DFT results

We ran DFT-r2SCAN on NaAg<sub>2</sub>AlH<sub>6</sub> [Fm-3m, #225] and found that its cell volume per atom is 10.5 Å3/atom.

When Fe<sub>2</sub>Si [P-3m1, #164] ((0001)-plane biaxial strain: +1%) is calculated with MACE-MPA-0 (machine-learned potential), the cell volume per atom is 11.1 Å3/atom.

We ran DFT-PBEsol on Rh<sub>2</sub>NiSe<sub>6</sub> [C2/m, #12] and found that its cell volume per atom is 18.3 Å3/atom.

We ran DFT-r2SCAN on Hf<sub>2</sub>Ag<sub>2</sub>ZnF<sub>14</sub> [C2/m, #12] and found that its cell volume per atom is 14.1 Å3/atom.

When Pt<sub>2</sub>ZrTeSe<sub>5</sub> [Cm, #8] is calculated with DFT-HSE06 (remark: doubtful: it relaxed to a cell whose proportions differ from the given one's by over 8%), the cell volume per atom is 27.3 Å3/atom.

When MgTaCu<sub>4</sub> [F-43m, #216] ((001)-plane biaxial strain: -0.75%) is calculated with EAM (force field), the cell volume per atom is 14.4 Å3/atom.

We ran DFT-PBEsol on BeCdHgSe<sub>3</sub> [P3m1, #156] ((0001)-plane biaxial strain: -0.5%) and found that its cell volume per atom is 24.4 Å3/atom.

When SnSi5 [P-3m1] is calculated with DFT-r2SCAN, the cell volume per atom is 22.0 Å3/atom.

We ran DFT-r2SCAN on CrFe<sub>5</sub>Cu<sub>2</sub> [I4/mmm, #139] (remark: doubtful) and found that its cell volume per atom is 12.0 Å3/atom.

When Sc<sub>5</sub>PSe<sub>4</sub> [I4/m, #87] (uniaxially strained by -1.6% along [100]) is calculated with DFT-r2SCAN, the cell volume per atom is 20.0 Å3/atom.

We ran PET-MAD-S 1.6 (machine-learned potential) on beta-CsPbBr<sub>3</sub> (uniaxially strained by -3% along [100]) and found that its cell volume per atom is 40.3 Å3/atom. In experiments on unstrained CsPbBr3 (Pnma), the volume is 39.66 Å³/atom (293 K, diffraction).

We ran DFT-PBEsol on Ti<sub>3</sub>RuZn<sub>2</sub> [P4/mmm, #123] (uniaxially strained by +2% along [001]) and found that its cell volume per atom is 14.7 Å3/atom.